We ran DFT-PBE on PbSnBa₂As₂I₂ (space group No. 25) (2:2 superlattice) and found that its volume is 51.1 Å³/atom.
We ran optB88-vdW on Hf₂LaKO₆ (space group No. 25) and found that its volume is 14.0 Å³/atom.
We ran DFT-PBE on RbAu3PI (space group P3m1) and found that its volume is 35.3 Å³/atom.
In the lab, FeSO4 (Pnma) shows a volume of 11.81 Å³/atom (293 K, diffraction). We ran DFT-PBE on α-FeSO₄ and found that its volume is 12.1 Å³/atom.
We ran PET-OMat-S (machine-learned potential) on AlZrHfAsTe₂ (space group No. 115) (2:2 superlattice) and found that its volume is 21.9 Å³/atom.
We ran DFT-PBE on W₆MoTa (space group No. 166) (1:1 superlattice) and found that its volume is 16.3 Å³/atom.
We ran MACE-MPA-0 (machine-learned potential) on ordered Al₀.₅In₀.₅BSb₂ (space group No. 115) (2:2 superlattice) (remark: doubtful: it relaxed to a cell whose proportions differ from the given one's by over 8%) and found that its volume is 24.7 Å³/atom.
When Ti2AlSb (space group Pmmm) is calculated with DFT (LDA), the volume is 16.9 Å³/atom.